First-principles data

SiGe (P63mc, hexagonal), -4.5% biaxial strain in the (0001) plane; PBE; average volume per atom 20 Å³/atom
magnesium aluminate spinel (Fd-3m, cubic); PBEsol; average volume per atom 10 Å³/atom; vs measured: volume = 9.42 Å³/atom (diffraction)